DFT results

Sr3H2(BH4)2F2 (P-1) by PBEsol ΔSCF, scaled to measurement => Ce³⁺ 4f→5d_1 excitation energy 1.84 eV, Ce³⁺ 5d–4f emission energy 1.37 eV